DFT results

HISS predicts that TiSn3S3Se5 in #156 has a calculated minimum direct band gap of 1.498 eV.
B3LYP predicts that NaLuO2 in #194 has a calculated minimum direct band gap of 5.713 eV.
HSE predicts that AlB3N4 in P-43m (-0.5% uniaxial strain along [110]) has a calculated minimum direct band gap of 4.920 eV.
GGA-PBEsol predicts that Al2PSb in Pmc21 (-0.5% biaxial strain in the (001) plane) has a calculated minimum direct band gap of 0.756 eV.
r²SCAN gives CsLiZrF6 in #149 a calculated minimum direct band gap of 7.685 eV.
TPSSh gives GeCO2Cl in #12 a calculated minimum direct band gap of 3.549 eV.
HSE06+D3(BJ) gives Zr3S5Se in Cm (on the lattice of Sn3S5Se) a calculated minimum direct band gap of 1.445 eV.
HSE predicts that CdI2-type hafnium(IV) selenide has a calculated minimum direct band gap of 2.245 eV. Experimentally, it has a smallest direct gap of 2.02 eV (1T, reflectivity).
HISS+SOC gives InSbCl6 in #149 a calculated minimum direct band gap of 4.109 eV.
RS-DDH predicts that sodium tellurate(VI) in #139 has a calculated minimum direct band gap of 5.148 eV.
HSE predicts that kesterite Ag2ZnGeS4 in I-4 has a calculated minimum direct band gap of 2.158 eV. Experimentally, Ag2ZnGeS4 (tetragonal, I-42m) has a band gap of 2.5 eV.
DD-r2SCANH predicts that monoclinic zirconium(IV) oxide has a calculated minimum direct band gap of 5.990 eV. When ZrO2 (P21/c) is measured, the smallest direct gap is 5.3 eV (monoclinic, electron energy loss spectroscopy).